DFT results

Task: estimate the r2SCAN result for Y<sub>2</sub>Cu<sub>3</sub> in Cmcm, No. 63.
Answer: shear modulus 18 GPa and Young's modulus 50 GPa

Task: estimate the r2SCAN result for Sc<sub>2</sub>RuAl<sub>3</sub> in P6<sub>3</sub>/mmc, No. 194.
Answer: shear modulus 75 GPa and Young's modulus 187 GPa

Task: estimate the r2SCAN+rVV10 result for Ca<sub>2</sub>CuGa in Pmc2<sub>1</sub>, No. 26.
Answer: shear modulus 19 GPa and Young's modulus 50 GPa

Task: estimate the r2SCAN+U result for CoTi<sub>7</sub>V<sub>16</sub>O<sub>32</sub> in I-42m, No. 121.
Answer: shear modulus 63 GPa and Young's modulus 170 GPa

Task: estimate the r2SCAN result for Hf<sub>3</sub>ZrN in Cm, No. 8.
Answer: shear modulus 71 GPa and Young's modulus 181 GPa

Q: What does r2SCAN+rVV10 give for Sc3Te2S2 in C2/m?
A: The shear modulus is 38 GPa and the Young's modulus is 96 GPa.

Q: What does r2SCAN+rVV10 give for Nd<sub>4</sub>AsS<sub>3</sub> in I4/mmm, No. 139?
A: The shear modulus is 48 GPa and the Young's modulus is 123 GPa.

Q: What does r2SCAN give for Li4ZrTiN4 in P-3m1?
A: The shear modulus is 122 GPa and the Young's modulus is 284 GPa.

Task: estimate the r2SCAN result for ScFe<sub>6</sub>Sn<sub>6</sub> in P6/mmm, No. 191.
Answer: shear modulus 65 GPa and Young's modulus 163 GPa

Q: What does r2SCAN+rVV10 give for CaZnIn in Pnma, No. 62?
A: The shear modulus is 35 GPa and the Young's modulus is 85 GPa.

Q: What does r2SCAN give for NbPd<sub>6</sub>Cd in P4/mmm, No. 123?
A: The shear modulus is 73 GPa and the Young's modulus is 193 GPa.

Task: estimate the r2SCAN+rVV10 result for BaPbSi2O6 in Cmcm.
Answer: shear modulus 39 GPa and Young's modulus 99 GPa

As measured, CaFeSi2O6 (C2/c) has a shear modulus of 61.8 GPa (Brillouin scattering).
Task: estimate the r2SCAN+U result for CaFeSi2O6 in C2/c.
Answer: shear modulus 51 GPa and Young's modulus 134 GPa

Q: What does r2SCAN give for antiperovskite Dy<sub>3</sub>InN?
A: The shear modulus is 72 GPa and the Young's modulus is 172 GPa.

Q: What does r2SCAN give for 2H-BaMnO<sub>3</sub> in P6<sub>3</sub>/mmc, No. 194?
A: The shear modulus is 29 GPa and the Young's modulus is 78 GPa.

Q: What does r2SCAN+D4 give for monoclinic GeP in C2/m?
A: The shear modulus is 27 GPa and the Young's modulus is 63 GPa.